First-principles data

Formula, Space group, System, Theory, Remark, Calculated minimum vertical band gap [eV], measured
hexagonal GaTe, P63/mmc, at 8 GPa, HSE06+D3(BJ), doubtful, 1.979, "GaTe (P63/mmc): smallest direct gap = 1.45 eV (film, optical transmission)"
TlH2N, P21/m, +0.5% biaxial strain in the (001) plane, HSE06, -, 1.894, -
trigonal ordered In0.5Al0.5As, "P3m1, trigonal", -, r2SCAN, -, 1.077, -
δ-GaSe, P63mc, -, HSE06+D3, -, 1.929, "GaSe (P63mc): band gap = 2.3 eV (film, 3 layers, 77 K, scanning tunnelling spectroscopy)"